Simulation summary

We ran RPA, on RPBE's structures on the (101̄0) surface of NiCuSb₂ (P3̄m1, no. 164) and found that its CO adsorption energy (RPA) is -0.43 eV. We ran r²SCAN on Fe₁₃Zn₃ (Pm3̄m, no. 221) and found that its maximum local magnetic moment is 2.82 μB, its spontaneous magnetization is 2.04 T, its abs((N_↑ − N_↓)/(N_↑ + N_↓)) at EF is 24 % and its lowest energy among non-FM spin configurations, referenced to FM is 103 meV per magnetic atom. When the (010) surface of Cu3Sn (Cmcm) is calculated with RPBE, the DFT-RPBE adsorption energy E_ads of O is 1.164 eV, the DFT-RPBE OOH adsorption energy is 3.72 eV and the difference in adsorption energy (O minus OOH) calculated with the RPBE functional is -2.56 eV. When M-neodymium niobate is calculated with r²SCAN, the Wulff shape elongation is 1.1, the flatness of the equilibrium crystal habit is 1.37, the Wulff area fraction of the main facet family is 25 %, the surface energy weighted by Wulff facet area fractions is 1.08 J m-2, the nanoparticle formation energy (size 5 nm) is -3.284 eV per atom and the sphericity of the Wulff shape is 0.924. When In on Te's site in alpha-TeO2 (P41212) is calculated with the study of a defect (r2SCAN, against HSE06's band edges), the defect formation energy for a midgap Fermi level, minimized over the allowed atomic chemical potentials is 1.36 eV. When Zr₂GeAsTe₂ (P4̄m2, no. 115) is calculated with GGA-PBEsol, the D_calc is 7.62 g/cm3, the signed distance to the hull of all other phases (positive above) is 6 meV/atom and the total density of states (TDOS) at EF is 0.27 per eV per atom. We ran r²SCAN on TaVGeC (P6₃mc, no. 186) and found that its shear modulus is 107 GPa and its Young's modulus is 274 GPa. When tetrapalladium sulfide (Pd₄S) (P4̄2₁c, no. 114) is calculated with r2SCAN+rVV10, the bulk modulus B is 169 GPa. When Sr₇Nb₆O₂₁ (R3̄, no. 148) is calculated with r²SCAN, the shear modulus is 74 GPa and the Young's modulus is 189 GPa. We ran r²SCAN on the (312) surface of Sc₃IrSi₃ (Pnma, no. 62) and found that its WF is 4.02 eV. When ordered Ba₀.₅Sr₀.₅HfO₃ (Fm3̄m, no. 225) is calculated with HSE, the calculated minimum vertical gap between the valence and conduction bands is 5.27 eV. When Ga2SiTe (I-42d) (start: r²SCAN) is calculated with GW (G₀W₀@r2SCAN), the calculated energy band gap is 1.57 eV. We ran r2SCAN (on a learned potential's structures, which DFT didn't relax again where its forces were small, with any size correction from that potential's own relaxations) on BaHf(BO₃)₂ (R3̄c, no. 167) (ion: Li, by: interstitial, directions: 1) and found that its interstitial Li migration barrier along the lowest-energy path is 0.47 eV. When interstitial Mg in ZnCN2 (I-42d) is calculated with the study of a defect (r2SCAN, against HSE06's band edges), the defect formation energy for a midgap Fermi level, minimized over the allowed atomic chemical potentials is 2.44 eV and the midgap interstitial formation energy E_form relative to the elemental phase is 0.02 eV. We ran r2SCAN, from the Fermi surface on Mo₂CuAl₅ (P4/mmm, no. 123) and found that its ⟨ωp⟩ is 1.96 eV. We ran GGA-PBEsol on the (310) surface of A15 Nb₃Pt and found that its specific surface energy is 2.76 J m-2. We ran r²SCAN on MgIn2GeN4 (Pmn21) and found that its D_calc is 5.84 g/cm3, its signed distance to the hull of all other phases (positive above) is 13 meV/atom and its E_coh per atom is 4.09 eV per atom. When pseudowollastonite-type barium germanate is calculated with r²SCAN, the bulk modulus B is 63 GPa. When K₂CuP₄O₁₂ (P2₁/c, no. 14) is calculated with r²SCAN, the mean atomic volume is 15.9 Å^3/atom. In the lab, K2CuP4O12 (Cc) shows a volume of 13.70 Å³/atom (diffraction). When α-Ti₂Se is calculated with r2SCAN+rVV10, the net magnetic moment μ is 0.00 μB/atom. We ran HSE on RaAlF₅ (P2₁2₁2₁, no. 19) and found that its calculated energy band gap is 9.43 eV. When Ni₄Cu₅ (I4/mmm, no. 139) is calculated with r2SCAN+rVV10, the bulk modulus B is 193 GPa. We ran r²SCAN on CaGdO₂ (R3̄m, no. 166) and found that its D_calc is 6.75 g/cm3, its signed distance to the hull of all other phases (positive above) is 111 meV/atom, its E_coh per atom is 6.00 eV per atom and its total density of states (TDOS) at EF is 0.29 per eV per atom. We ran r²SCAN on RhSn2 (I4/mcm) and found that its D_calc is 9.56 g/cm3, its signed distance to the hull of all other phases (positive above) is 51 meV/atom, its E_coh per atom is 4.34 eV per atom and its total density of states (TDOS) at EF is 0.39 per eV per atom. Experimentally, RhSn2 (CoGe2 type) has a density of 9.39 g/cm³ (low-temperature form).